AgCu5I6 in No. 6, +0.75% axial strain in the [010] direction
functional: SevenNet-l3i5 (machine-learned potential)
cell volume per atom: 29.2 Å³/atom

Cr3PdN in No. 221
functional: DFT (r2SCAN)
remark: doubtful
cell volume per atom: 11.1 Å³/atom

In4NPAs2 in No. 8
functional: DFT (PBE)
cell volume per atom: 24.9 Å³/atom

Hf2ZrO6 in I4/mmm, at 8 GPa
functional: PET-OMat-S+D3(BJ) (machine-learned potential)
cell volume per atom: 10.5 Å³/atom

KLaSn2O6 in No. 123, (001) in-plane biaxial strain of +1.5%
functional: DFT (PBE)
cell volume per atom: 14.2 Å³/atom

wurtzite ZnO in P63mc, +1% uniaxial strain along [11-20]
functional: DFT (LDA)
cell volume per atom: 11.5 Å³/atom
observed: unstrained ZnO (P63mc): volume 11.90 Å³/atom (298 K, diffraction)

A15 Ta3Si in No. 223
functional: PET-OMat-S (machine-learned potential)
cell volume per atom: 16.9 Å³/atom

ZrTe2 in No. 164
functional: PBE+D3(BJ)
cell volume per atom: 28.3 Å³/atom

SnCdSeTe in No. 123
functional: DFT (PBE)
cell volume per atom: 28.8 Å³/atom

Mo3Mn2Al6 in P-1
functional: DFT (PBE)
cell volume per atom: 14.9 Å³/atom

Ga3AlAs4 in No. 156, +1.2% axial strain in the [0001] direction
functional: GFN1-xTB (tight binding)
cell volume per atom: 23.6 Å³/atom

Nb3V2CN4 in No. 38
functional: DFT (PBEsol)
cell volume per atom: 9.9 Å³/atom

GeSi5N8 in No. 6, (100) in-plane biaxial strain of -0.75%
functional: MACE-MPA-0 (machine-learned potential)
cell volume per atom: 10.8 Å³/atom

La2CrO6 in No. 121
functional: WC
cell volume per atom: 15.6 Å³/atom
observed: La2CrO6 (C2/c): volume 14.26 Å³/atom (diffraction)

ScNbSi2 in No. 31, (010) in-plane biaxial strain of +1.2%
functional: PET-MAD-S 1.6 (machine-learned potential)
cell volume per atom: 16.6 Å³/atom

Zr3TaAl2C2 in P3m1
functional: CHGNet 0.3.0 (machine-learned potential)
cell volume per atom: 16.5 Å³/atom

GaAl3N4 in No. 8, (001) in-plane biaxial strain of +2.4%
functional: DFT (PBEsol)
cell volume per atom: 11.0 Å³/atom

HfRuN2 in No. 156
functional: RPBE
cell volume per atom: 12.0 Å³/atom

YReSi in No. 129
functional: PET-OMat-S (machine-learned potential)
cell volume per atom: 19.1 Å³/atom

PbRe2O6 in No. 166, +1.2% axial strain in the [0001] direction
functional: DFT (PBE)
cell volume per atom: 13.8 Å³/atom

CsRbMnHgF6 in No. 129
functional: MACE-MPA-0+D3(BJ) (machine-learned potential)
remark: doubtful: it relaxed to a cell whose proportions differ from the given one's by over 8%
cell volume per atom: 20.4 Å³/atom

LaPb2TaO6 in No. 12, (001) in-plane biaxial strain of +1.2%
functional: DFT (r2SCAN)
cell volume per atom: 15.6 Å³/atom

15R-ZnS in No. 160
functional: PBE+D3(BJ)
cell volume per atom: 19.6 Å³/atom
observed: volume 19.85 Å³/atom (15-layer polytype, diffraction)

GaAl3As4 in Pm
functional: GFN1-xTB (tight binding)
cell volume per atom: 22.2 Å³/atom